Computed values

As measured, unstrained AgSb2F12 (P-1) has a volume of 14.65 Å³/atom (diffraction). Calculations on AgSb2F12 (silver(II) hexafluoroantimonate) (P-1) (-1.6% (001) biaxial strain) with rVV10 yield a volume of 14.2 Å³ per atom.